PBEsol gives Cd5Pb3S7Te (space group Cm) a volume of 27.2 Å³/atom.
PBEsol predicts that Sr2CuO2Cl2 (space group I4/mmm) has an energy of formation of -2.18 eV/atom.
r2SCAN gives V<sub>2</sub>OF<sub>5</sub> (space group No. 5) (ε<sub>biax</sub> = -3.6% in the (001) plane) a spin polarisation near the Fermi level of 100 %, a largest spin moment on one atom of 1.533 μB and a mean in-plane stress, positive in tension of -1.590 GPa.
PBEsol predicts that PtNbTa (space group No. 69) has an elastic Debye temperature of 333.5 K.
LAK predicts that GaAlN2 (space group Cm) has a calculated band gap of 3.91 eV.
PBEsol predicts that In<sub>2</sub>CdCu<sub>2</sub>Se<sub>5</sub> (space group No. 8) (ε<sub>biax</sub> = -0.8% in the (001) plane) has a volume of 24.7 Å³/atom.
MACE-MPA-0 (machine-learned potential) gives PdCo<sub>2</sub>SiO<sub>4</sub> (space group No. 42) (ε<sub>biax</sub> = +1.5% in the (001) plane) an energy relative to the unstrained cell of 1.972 meV/atom and a mean in-plane stress, positive in tension of 1.660 GPa.
SCAN+rVV10 gives Mg2AsN3 (space group Cmce) a calculated band gap of 2.40 eV.
mBEEF predicts that AlKS<sub>2</sub> (space group No. 5) has a mean electron mass of 0.42 m_e.
HSE06 predicts that MgZnBiSbN4 (space group Pc) (remark: doubtful: the k-points may have missed a band edge, or a crossing of bands) has a calculated smallest direct gap of 2.301 eV.
MACE-MPA-0 (machine-learned potential) predicts that TaHf<sub>2</sub>TiO<sub>8</sub> (space group No. 21) (remark: not the ground state) has a volume of 13.4 Å³/atom.
r2SCAN gives ordered Al<sub>0.5</sub>Ga<sub>0.5</sub>In<sub>3</sub>N<sub>3</sub>As (space group No. 8) a lattice constant a of 11.77 Å, a lattice constant b of 7.088 Å, a lattice constant c of 8.524 Å, a density of 6.281 g/cm³, a mean distance to the nearest neighbour of 2.115 Å and a β of the conventional cell of 130.7 °.
r2SCAN predicts that GeSi<sub>13</sub> (space group No. 8) (under an applied pressure of 1.5 GPa) has a hole mass (harmonic mean over directions) of 0.215 m_e.
PET-OMat-S (machine-learned potential) gives Al<sub>3</sub>ReTi<sub>2</sub>Sc<sub>2</sub> (space group No. 119) an energy of formation of -0.38 eV/atom.
rVV10 gives C<sub>22</sub>H<sub>18</sub>O<sub>2</sub> (space group No. 2) (under an applied pressure of 1 GPa) (remark: doubtful) a lattice constant c of 10.21 Å. As measured, C22H18O2 (P-1) has a = 8.128, b = 9.465, c = 10.758 Å (single crystal, 100 K, single-crystal X-ray diffraction, on the paper's own axes).
PET-OMat-S (machine-learned potential) predicts that Cu<sub>3</sub>AsSe<sub>4</sub> (space group No. 6) (remark: without LO-TO splitting) has a top optical phonon of 212 cm-1.